Bi1 Br1 Se1 [Pnma] by HSE06@PBE → calculated bandgap energy 2.05 eV [expt.: optical gap 1.54 eV (light polarised E perpendicular to c)]
As2 C1 Ca3 V1 [P-6m2] by DFT-PBEsol → total magnetic moment per atom 0.32 μB per atom
CoAgAl [P3m1] by EAM (force field) → lowest zone-center optical phonon frequency (negative if imaginary) 89.33 cm^-1
O4 Sn1 Zn2 [Pbam], biaxially strained by +0.5% in the (001) plane by rigid-ion Morse (force field) → cell volume per atom 11.4 Å³/atom
O6 Pt1 S1 Sr2 [I4/m] by DFT-PBEsol (remark: doubtful: it includes the strain energy of another functional's geometry) → formation enthalpy -1.64 eV/atom
ScB4N5 [R3m], on the lattice of AlB4N5 by DFT-r2SCAN → calculated bandgap energy 2.19 eV
Pt1 Si4 Ti1 [R-3m] by PET-OMat-S (machine-learned potential) → single-crystal elastic constant C44 61.66 GPa
monoclinic InGaO3 by MACE-MPA-0 (machine-learned potential) → cell volume per atom 12.0 Å³/atom [expt.: InGaO3 (P63/mmc): volume 11.42 Å³/atom (diffraction)]
Si6 Ta1 Ti2 [C222] by DFT-r2SCAN → calculated bandgap energy 0.00 eV
Ge1 P1, 2D sheet, biaxially strained in plane by +2.4% by DFT-PBEsol (remark: doubtful) → harmonic mean of the directional hole effective masses 1.642 m₀
InGa4P5 [R3m], at 0.5 GPa by DFT-PBE → harmonic mean of the directional hole effective masses 0.224 m₀
MoHg6 [Fm-3m] by BLYP → calculated bandgap energy 0.00 eV
Ir5 Pt3 Si8 [Cm], using the Pt3Ni5Si8 cell parameters by DFT-PBE → mean NN distance 2.363 Å, mean radius of the first coordination shell around the iridium site 2.550 Å
Hf1 O4 Si1 [P-42_1m], at 2.5 gigapascals by DFT-PBEsol → cell volume per atom 10.0 Å³/atom [expt.: Hf1 O4 Si1 (I41/amd) at ambient pressure: volume 10.73 Å³/atom (diffraction)]
As1 Ga2 In2 P3 [Pmm2], +2% uniaxial deformation along [100] by DFT-PBEsol → a-axis length 4.100 Å, b-axis length 8.066 Å, unit-cell parameter c 5.684 Å, calculated density 4.743 g/cm^3, mean NN distance 2.434 Å, minimum first-shell distance around Ga 2.374 Å
Ga2AlAs3 [Imm2], +2% uniaxial strain along [010] by GFN1-xTB (tight binding) (remark: without LO-TO splitting) → top zone-centre optical mode 317 cm^-1
N2 O1 Zr2 [P2_1/m], +3% biaxial strain in (001), no Poisson relaxation by DFT-PBE → mean NN distance 2.122 Å, minimum first-shell distance around Zr 2.044 Å, maximum first-shell bond length around zirconium 2.479 Å
Al1 Ga3 In2 P6 [P3m1] by DFT-PBEsol → formation enthalpy -0.33 eV/atom
C1 Hf2 N2 Zr1 [Imm2], biaxially strained by +1% in the (001) plane by PET-OMAD-S (machine-learned potential) → ΔE vs. the undeformed cell 3.557 meV per atom, mean in-plane stress σ∥ (positive = tensile) 4.752 GPa
HfTi2SiO8 [Pmm2] by DFT-PBE (remark: doubtful: it includes the strain energy of another functional's geometry) → formation enthalpy -3.01 eV/atom
YScInN3 [P3m1], +0.8% biaxial strain in the (10-10) plane by DFT-PBEsol (remark: without LO-TO splitting) → top zone-centre optical mode 580 cm^-1
C2 K2 Pt1 [P-3m1], biaxially strained by +4.5% in the (11-20) plane by DFT-PBEsol → ΔE vs. the undeformed cell 48.31 meV per atom, mean in-plane stress σ∥ (positive = tensile) 7.082 GPa
Co4 Fe1 [C2/m], +3% uniaxial deformation along [100] by PET-OMat-S (machine-learned potential) → cell volume per atom 11.2 Å³/atom
Ga1 In1 Se1 Te1 [P-6m2] by PBE+D3(BJ) (remark: doubtful) → G_VRH 14.86 GPa, polycrystalline Young's modulus (Hill) 37.88 GPa, single-crystal elastic constant C11 65.16 GPa, single-crystal elastic constant C12 20.86 GPa, single-crystal elastic constant C13 14.27 GPa, single-crystal elastic constant C33 35.55 GPa
Fe4 Ni7 Pt5 [P-4m2] by MACE-MPA-0 (machine-learned potential) → G_VRH 94.11 GPa, polycrystalline Young's modulus (Hill) 246.2 GPa, single-crystal elastic constant C11 297.0 GPa, single-crystal elastic constant C12 172.0 GPa, single-crystal elastic constant C13 170.5 GPa, single-crystal elastic constant C33 304.5 GPa
N2 Ti1 W1 [P4/mmm] by PET-OMat-S (machine-learned potential) → formation enthalpy -0.80 eV/atom
H1 Si3 [P-3m1], +2% biaxial strain in (0001), no Poisson relaxation by PBEsol0 → calculated direct band gap 2.500 eV
Be2 Co1 Ni1 [Fm-3m] by DFT-PBE → electronic DOS in a window of about ±0.2 eV centered on the Fermi energy 0.363 states/eV per atom, average band velocity magnitude at EF 5.051 10⁵ m/s
ordered AlSe0.5S0.5, 2D sheet, biaxially strained in plane by -2% by HSE06@PBE → calculated direct band gap 3.515 eV
In1 Sb3 Te6, 2D sheet by DFT-r2SCAN (remark: doubtful) → EA 4.84 eV
Cu3Au-type PtNi3 by DFT (LDA) → electronic DOS in a window of about ±0.2 eV centered on the Fermi energy 1.746 states/eV per atom, average band velocity magnitude at EF 2.437 10⁵ m/s, DOS spin polarization near EF -62.37 %, highest spin moment of any atom 0.702 Bohr magnetons
B1 Li1 S2 [P3m1] by DFT-r2SCAN (remark: doubtful: the k-points may have missed a band edge, or a crossing of bands) → calculated bandgap energy 1.01 eV